{"formula": "InBeRbF6", "sg": "No. 11", "xc": "r2SCAN", "calculated bandgap energy [eV]": 5.91}
{"formula": "ZnAuLa2", "sg": "No. 225", "xc": "r2SCAN", "calculated bandgap energy [eV]": 0.00}
{"formula": "Tl2MnGaO6", "sg": "P1", "xc": "HSE06", "calculated bandgap energy [eV]": 1.25}
{"formula": "ZnCo2Y2", "sg": "No. 15", "xc": "r2SCAN", "calculated bandgap energy [eV]": 0.00}
{"formula": "GdLi4SbO6", "sg": "No. 5", "xc": "HSE06", "calculated bandgap energy [eV]": 4.90}
{"formula": "K2Zn3Se4O12", "sg": "No. 15", "xc": "HSE06", "calculated bandgap energy [eV]": 5.68}
{"formula": "CoLi5N2Br", "sg": "No. 123", "xc": "HSE06", "calculated bandgap energy [eV]": 2.56}
{"formula": "tetragonal silver(I,III) oxide", "observed": "AgO (P21/c): band gap = 1.1 eV (upper end of a quoted experimental range)", "xc": "HSE06", "calculated bandgap energy [eV]": 0.94}
{"formula": "ordered CoSe0.5S0.5", "sg": "No. 3", "xc": "HSE06", "calculated bandgap energy [eV]": 0.98}
{"formula": "MgPtP", "sg": "Pmc21", "xc": "r2SCAN", "calculated bandgap energy [eV]": 0.00}
{"formula": "Al2Ca5Si2N8", "sg": "No. 60", "xc": "HSE06", "calculated bandgap energy [eV]": 4.01}
{"formula": "LiAcO2", "sg": "Cmcm", "xc": "HSE06", "calculated bandgap energy [eV]": 4.02}
{"formula": "FeCrP", "sg": "No. 62", "xc": "GW (G₀W₀@r2SCAN)", "calculated bandgap energy [eV]": 0.48}
{"formula": "vaterite-type erbium orthoborate", "sg": "No. 15", "xc": "HSE06", "remark": "4f levels left out", "calculated bandgap energy [eV]": 7.44}
{"formula": "C19H16N2O2", "sg": "No. 2", "xc": "HSE06", "calculated bandgap energy [eV]": 3.48}
{"formula": "Ag2Ca6S", "sg": "No. 14", "xc": "HSE06", "calculated bandgap energy [eV]": 0.00}